First-principles data

- K2Ba3Pd4O8 (Pm, #6): r2SCAN calculated band gap 1.8 eV
- La3Ru7 (P-6m2, #187): r2SCAN density 10.06 g/cm³, cohesive energy 5.66 eV/atom, states at Fermi level 1.093 per eV per atom
- PaNiAg4 (Cmcm, #63): r2SCAN volume 18 Å³ per atom
- Ti3Mn2CuO (Imm2): r2SCAN formation energy -0.9 eV per atom
- Lu2Zn2O5 (Pnma, #62): r2SCAN magnetic moment 0.0 μB per atom
- Lu2O3 (Pnma, #62): r2SCAN volume 13 Å³ per atom; vs measured: Lu2O3 (I213): volume 14.02 Å³/atom (diffraction)
- MgTe (P4/nmm, #129): the relaxation of a second structure type (r²SCAN+rVV10) calculated change of the functional's gap to the rock-salt form -1.36 eV, change of volume to the rock-salt form -17.2 %
- YCo2Cu2Al (Cmmm, #65): PBEsol shear modulus 64 GPa, Young's modulus 166 GPa
- Lu3RhO6(112) slab (P2_1/c, #14): r²SCAN+rVV10 surface energy 1.8 J/m²
- ZnGaCN3 (Cc, #9): r²SCAN+rVV10 density 5.05 g/cm³, energy above competing phases 58 meV/atom, cohesive energy 4.76 eV/atom
- ZrTi2NbVN5 (R3m): r2SCAN largest atomic moment 1.18 μB, magnetisation 0.00 T, size of the spin polarisation at Fermi level 0.00 %, lead of parallel spins over the best other order -94 meV per magnetic atom
- Pd2AuGaO5 (P2_1/m, #11): r2SCAN volume 12 Å³ per atom
- CsBiMn4Te3(001) slab (Amm2, #38): r²SCAN+rVV10 (remark: may be polar) surface energy 0.3 J/m²
- Pd2C (Amm2, #38): r2SCAN density 9.89 g/cm³, cohesive energy 4.67 eV/atom, states at Fermi level 0.27 per eV per atom
- MnFe6In3GaTiO18 (P312, #149): r²SCAN+U largest atomic moment 4.33 μB, magnetisation 0.17 T, lead of parallel spins over the best other order -196 meV per magnetic atom
- Mn3CoSi4 (R3, #146): r2SCAN volume 11 Å³ per atom